DFT results

formula  space group  case  functional  mean atomic volume [A^3/atom]  lab value
PdTe2  P-3m1  +1% biaxial strain in the (0001) plane  MACE-MPA-0 (machine-learned potential)  25.6  unstrained PdTe2 (P-3m1): volume 23.90 Å³/atom (113 K, diffraction)
B2 TiPd  Pm-3m  -  DFT-PBEsol  15.3  volume 16.08 Å³/atom (diffraction)
monoclinic In2Al2S5O  C2  -1% uniaxial strain along [100]  PET-OMAD-S+D3(BJ) (machine-learned potential)  17.2  -
cubic PbTiO3  -  started as Pm-3m  MACE-MPA-0 (machine-learned potential)  12.6  PbTiO3 (P4mm): volume 12.62 Å³/atom (298 K, diffraction)